Simulation summary

1. Al2InN6Sc3 (space group P3m1): SevenNet-0 (machine-learned potential) (remark: without LO-TO splitting) top zone-centre optical mode 726 1/cm
2. B4PSb3 (space group P-43m): PBE (remark: without LO-TO splitting) top zone-centre optical mode 653 1/cm
3. Al3B3N5P (space group P3m1): PET-OMat-S (machine-learned potential) (remark: without LO-TO splitting) top zone-centre optical mode 1143 1/cm
4. MoSSe (space group P-6m2), -1% biaxial strain in the (0001) plane: PBE+D3(BJ) (remark: without LO-TO splitting) top zone-centre optical mode 460 1/cm; vs experimental value: MoSSe (Janus 2H-type monolayer, P3m1): highest zone-centre phonon 441 cm⁻¹ (monolayer, 298 K, Raman)
5. MoN3TaW (space group R3), -0.75% biaxial strain in the (0001) plane: r2SCAN (remark: without LO-TO splitting) top zone-centre optical mode 568 1/cm
6. alpha-Sn (space group Fd-3m): r2SCAN (remark: without LO-TO splitting) top zone-centre optical mode 189 1/cm; vs experimental value: Sn (diamond cubic (alpha-Sn), Fd-3m): highest zone-centre phonon 198 cm⁻¹ (film, 300 K, Raman spectroscopy)
7. S8Sn3Zr (space group R-3m), +1.5% biaxial strain in the (0001) plane, other dimensions held: PBE (remark: without LO-TO splitting) top zone-centre optical mode 312 1/cm
8. AlGaSe3 (space group Cm): MACE-MPA-0 (machine-learned potential) (remark: without LO-TO splitting) top zone-centre optical mode 364 1/cm
9. NbSi2Ti (space group Pmmm): PBE (remark: without LO-TO splitting) top zone-centre optical mode 390 1/cm
10. Au2Ti (space group I4/mmm): r2SCAN (remark: without LO-TO splitting) top zone-centre optical mode 222 1/cm
11. CoCu3 (space group Cmmm): EAM (force field) (remark: without LO-TO splitting) top zone-centre optical mode 267 1/cm
12. L10 FeNi (space group P4/mmm), +2% uniaxial strain along [001]: MACE-MPA-0 (machine-learned potential) (remark: without LO-TO splitting) top zone-centre optical mode 247 1/cm
13. In2Ga3P5 (space group R3m): PET-OMat-S (machine-learned potential) (remark: without LO-TO splitting) top zone-centre optical mode 362 1/cm
14. Al2CoRh (space group P4/mmm): RPBE (remark: without LO-TO splitting) top zone-centre optical mode 364 1/cm
15. scandia (space group R-3c), +2% uniaxial strain along [0001], other dimensions held: PBEsol (remark: without LO-TO splitting) top zone-centre optical mode 625 1/cm; vs experimental value: unstrained Sc2O3 (Ia-3): highest zone-centre phonon 669 cm⁻¹ (powder, Raman)
16. NbO4Zr (space group C2/m): PBEsol (remark: without LO-TO splitting) top zone-centre optical mode 761 1/cm